Simulation summary

formula & space group & case & measured & theory & remark & result \\
\hline
VMoPd4 & P4/mmm, No. 123 & - & - & r2SCAN meta-GGA & - & lattice constant a 2.730 Å; lattice constant c 11.78 Å; density 10.83 g/cm³; mean distance to the nearest neighbour 2.694 Å; mean distance from Mo to its 12 nearest neighbours 2.743 Å \\
ZrPtPdIn & F-43m, No. 216 & - & - & PET-OMAD-S (machine-learned potential) & - & formation energy -0.80 eV/atom \\
Ir2HgO6 & P-31m, No. 162 & neutral missing iridium atom (v_Ir), 27 atoms per supercell & - & BLYP & - & density of states within about 0.4 eV of the Fermi level 0.656 states/eV per atom; net spin moment of the cell 0.000 μB; largest spin moment on one atom 0.002 μB \\
orthorhombic SiSe2 & Ibam, No. 72 & - & volume 28.28 Å³/atom (diffraction) & r²SCAN+D3(BJ) & - & volume 28.0 Å³/atom \\
β-BiNbO4 & - & sulfur-on-oxygen substitution (S_O) (site 6 of 8), site fraction 1/16 & - & SevenNet-l3i5 (machine-learned potential) & - & substitution energy 3.07 eV \\
TiWSi & Pnma, No. 62 & - & - & PBEsol+DMFT & - & largest lasting moment of a d shell in the paramagnet 0.096 μB; largest instantaneous moment of a d shell 1.599 μB; mass enhancement of the quasiparticles 1.089 \\
Rb2NaCrF6 & Fm-3m, No. 225 & (110) surface, 8.9 Å thick & - & HSE06 hybrid DFT & - & computed band gap 5.03 eV \\
HfTi2MoN4 & P-3m1 & (11-20) surface, 5.9 Å film & - & HSE06 hybrid DFT & doubtful: the cells may differ in a second way, such as a distortion that only some of them made, so their differences needn't come from the stated change & work function 3.04 eV \\